First-principles data

Crystal; Space group; System; Method; Cell volume per atom [Å³/atom]; measured
B3 aluminum monophosphide; -; -; DFT-PBEsol; 20; -
hcp elemental cadmium; -; -1.5% biaxial strain in the (10-10) plane; DFT-PBEsol; 20; unstrained Cd (P63/mmc): volume = 21.59 Å³/atom (diffraction)
ordered Hf0.5Ti0.5C; P4/nmm; -; DFT-PBE; 12; -
2H-SnS2; P-3m1; -; r2SCAN+rVV10; 23; -